[optB88-vdW] monoclinic hafnium germanate (P2/c): atomic volume = 12.6 A^3/atom; vs experiment: HfGeO4 (I41/a): volume = 10.34 Å³/atom (diffraction)
[r2SCAN meta-GGA] tetragonal KIn2Ga2 (I4/mmm): electronic density of states near the Fermi level (within about 0.2 eV) = 0.246 states/eV per atom